Computed values

[PET-OMAD-S (machine-learned potential)] cubic B3 In1 N4 (P4̄3m, no. 215) (remark: without LO-TO splitting): top zone-centre optical mode = 994 cm⁻¹
[DFT (PBEsol)] AuCu3-type YIn₃ (Pm3̄m, no. 221) (remark: without LO-TO splitting): top zone-centre optical mode = 166 cm⁻¹
[DFT (PBEsol)] tetragonal niobium phosphide (I4₁md, no. 109) (remark: without LO-TO splitting): top zone-centre optical mode = 390 cm⁻¹ [observed: highest zone-centre phonon = 391 cm⁻¹ (single crystal, Raman at room temperature)]
[PET-OMAD-S (machine-learned potential)] alpha-KHF2 (I4/mcm) (remark: without LO-TO splitting): top zone-centre optical mode = 1630 cm⁻¹ [observed: highest zone-centre phonon = 1450 cm⁻¹ (infrared absorption between 90 and 293 K)]
[DFT (PBEsol)] ScCu2Al (Fm-3m) (remark: without LO-TO splitting): top zone-centre optical mode = 287 cm⁻¹
[PET-OMat-S+D3(BJ) (machine-learned potential)] rock-salt BaS (Fm-3m), +2.4% biaxial strain in the (001) plane, other dimensions held (remark: without LO-TO splitting): top zone-centre optical mode = 152 cm⁻¹ [observed: unstrained BaS (Fm-3m): highest zone-centre phonon = 150 cm⁻¹ (infrared reflection TO mode)]
[PET-MAD-S 1.6 (machine-learned potential)] trigonal C1 Ta1 V1 (P3m1, no. 156) (remark: without LO-TO splitting): top zone-centre optical mode = 657 cm⁻¹
[DFT (PBEsol)] tetragonal In1 N2 Y1 (P4̄m2, no. 115) (remark: without LO-TO splitting): top zone-centre optical mode = 559 cm⁻¹
[DFT (PBEsol)] trigonal As2 Ca1 Mg2 (P3̄m1, no. 164), under biaxial strain of -0.75% in the (0001) plane (remark: without LO-TO splitting): top zone-centre optical mode = 285 cm⁻¹
[MEAM (force field)] α-Ti (P63/mmc), at 10 GPa (remark: without LO-TO splitting): top zone-centre optical mode = 295 cm⁻¹
[DFT (PBEsol)] hexagonal magnesium diboride, under biaxial strain of -0.8% in the (112̄0) plane (remark: without LO-TO splitting): top zone-centre optical mode = 701 cm⁻¹
[PET-OMat-S (machine-learned potential)] trigonal C2 N1 Ru1 Ti2 (P3̄m1, no. 164) (remark: without LO-TO splitting): top zone-centre optical mode = 670 cm⁻¹
[DFT (PBEsol)] Be (P63/mmc), at 5 GPa (remark: without LO-TO splitting): top zone-centre optical mode = 731 cm⁻¹
[DFT (PBEsol)] C40 chromium disilicide (remark: without LO-TO splitting): top zone-centre optical mode = 483 cm⁻¹ [observed: highest zone-centre phonon = 456 cm⁻¹ (the highest Raman-active mode, at 295 K, by Raman spectroscopy, on a single crystal)]
[MS2] hexagonal lithium phosphide, under biaxial strain of -1% in the (0001) plane (remark: without LO-TO splitting): top zone-centre optical mode = 502 cm⁻¹
[PET-OMAD-S (machine-learned potential)] B1 rubidium chloride (remark: without LO-TO splitting): top zone-centre optical mode = 111 cm⁻¹ [observed: RbCl (Fm-3m): highest zone-centre phonon = 118 cm⁻¹ (film, far-infrared transmission)]
[DFT (PBEsol)] wurtzite AlN (P63mc), +2% biaxial strain in the (0001) plane (remark: without LO-TO splitting): top zone-centre optical mode = 699 cm⁻¹ [observed: AlN (F-43m): highest zone-centre phonon = 646 cm⁻¹ (film, infrared spectroscopic ellipsometry)]
[r2SCAN meta-GGA] tetragonal ordered Ga₀.₅Al₀.₅N (P4/mmm, no. 123), -1% [001] uniaxial strain (remark: without LO-TO splitting): top zone-centre optical mode = 696 cm⁻¹
[DFT (PBEsol)] zinc-blende ZnS (remark: without LO-TO splitting): top zone-centre optical mode = 277 cm⁻¹ [observed: highest zone-centre phonon = 278 cm⁻¹ (at 16 K, by Raman scattering)]
[DFT-LDA] cubic cesium tellurium iodide (Fm3̄m, no. 225), under 1.5 GPa pressure (remark: without LO-TO splitting): top zone-centre optical mode = 179 cm⁻¹
[DFT-LDA] tetragonal C2 Si1 Ti1 (P4̄m2, no. 115), using the GeSiC₂ cell parameters (remark: without LO-TO splitting): top zone-centre optical mode = 802 cm⁻¹
[PET-OMat-S (machine-learned potential)] LuIn3 (Pm-3m) (remark: without LO-TO splitting): top zone-centre optical mode = 131 cm⁻¹
[DFT (PBEsol)] monoclinic silica (Cc, no. 9), under 6 GPa pressure (remark: without LO-TO splitting): top zone-centre optical mode = 1261 cm⁻¹ [observed: SiO2 (rutile (stishovite), P42/mnm) at ambient pressure: highest zone-centre phonon = 967 cm⁻¹ (Raman scattering)]
[DFT (PBEsol)] α-AlF3 (R-3c) (remark: without LO-TO splitting): top zone-centre optical mode = 689 cm⁻¹
[DFT (PBEsol)] L10 AuCu (P4/mmm, no. 123), under 6 GPa pressure (remark: without LO-TO splitting): top zone-centre optical mode = 222 cm⁻¹
[r2SCAN meta-GGA] CsCl-type MgAg, under 5 GPa pressure (remark: without LO-TO splitting): top zone-centre optical mode = 230 cm⁻¹
[DFT (PBEsol)] rhombohedral ordered InP₀.₅As₀.₅ (R3̄m, no. 166) (remark: without LO-TO splitting): top zone-centre optical mode = 210 cm⁻¹
[MEAM (force field)] B2 PdCu (Pm3̄m, no. 221), +1% [110] uniaxial strain (remark: without LO-TO splitting): top zone-centre optical mode = 179 cm⁻¹
[r2SCAN meta-GGA] trigonal Al3 Co1 Rh1 (P3m1, no. 156) (remark: without LO-TO splitting): top zone-centre optical mode = 385 cm⁻¹
[PET-OMat-S (machine-learned potential)] cubic Nb1 V1 (Pm3̄m, no. 221) (remark: without LO-TO splitting): top zone-centre optical mode = 233 cm⁻¹
[r2SCAN meta-GGA] ZnIn2 (Fm-3m) (remark: without LO-TO splitting): top zone-centre optical mode = 137 cm⁻¹
[PET-OMAD-S (machine-learned potential)] cubic Cu3 Pt1 (Pm3̄m, no. 221) (remark: without LO-TO splitting): top zone-centre optical mode = 234 cm⁻¹